DFT results

With HSE03, we obtain for a 2D sheet of BiAsSe₂Te (biaxial in-plane strain ε = -2%) (remark: doubtful) an electron affinity (EA) of 4.58 eV. Calculations on delafossite ScAgO₂ in R3̄m with HSEsol yield a calculated E_g^dir of 4.018 eV. Calculations on a 2D sheet of BiInTe₃ with SevenNet-0 (machine-learned potential) yield an in-plane ⟨Y_2D⟩ of 31.29 N/m. With LDA, we obtain for berlinite (AlPO4) in P3121 (+3% uniaxial strain along [11-20]) an effective mass of electrons of 0.51 m_e. Calculations on cubic AuSn₃ in Pm3̄m with PBE (remark: without LO-TO splitting) yield an ω_max(Γ) of 110 1/cm. Calculations on orthorhombic PdNi₇ in Pmmm with MEAM (force field) yield an atomic volume of 11.5 Å3/atom. Calculations on monoclinic indium in C2/m with PBEsol yield an In-site bond length averaged over the 6 nearest neighbours of 3.194 Å. Calculations on tetragonal W₂MoV₃Si₃ in I4mm with PET-MAD-S 1.6 (machine-learned potential) yield an incompressibility of 200 GPa. With PET-OMat-S (machine-learned potential), we obtain for TaRuN2 in P63/mmc a G_H of 167.0 GPa, a Young's modulus (Voigt–Reuss–Hill average) of 428.5 GPa, an elastic modulus C11 of 496.1 GPa, an elastic modulus C12 of 254.5 GPa, an elastic modulus C13 of 180.2 GPa and an elastic modulus C33 of 764.1 GPa. With Buckingham (force field), we obtain for rutile titania in P4₂/mnm ((001) biaxial strain, ε = -3%) an atomic volume of 9.7 Å3/atom. As measured, unstrained TiO2 (P42/mnm) has a volume of 10.38 Å³/atom (diffraction). With PBEsol, we obtain for rhombohedral Li₄Fe₃CoO₈ in R3̄m (uniaxial strain ε = +0.5% along [0001]) an atomic volume of 8.7 Å3/atom. Calculations on cubic caesium germanium chloride in Pm3̄m (lattice fixed to that of CsGeBr₃) with PBEsol yield an elastic modulus C44 of 9.68 GPa, a VRH Poisson's ratio of 0.212, a v_L (polycrystal) of 3.072 km/s, a polycrystalline transverse sound velocity of 1.857 km/s and a θ_D^el of 191.3 K. With HSE06@PBE, we obtain for trigonal lanthanum lutetium oxide in P3m1 ((0001) biaxial strain, ε = -1%) a calculated E_gap of 6.05 eV. In the lab, unstrained LaLuO3 (perovskite, Pnma) shows an optical gap of 5.6 eV. Calculations on trigonal WSSe in P3̄m1 ((0001) biaxial strain, ε = +2%) with r2SCAN (remark: doubtful: the gap is so narrow that the bands may be inverted) yield an effective mass of electrons of 0.48 m_e. With PET-OMat-S (machine-learned potential), we obtain for Ti2RuCu in P4mm a ΔH_f of -0.20 eV/atom. Calculations on monoclinic ordered W₀.₅Mo₀.₅O₃ in P2₁ with PBE0@PBE yield a calculated E_gap of 3.61 eV.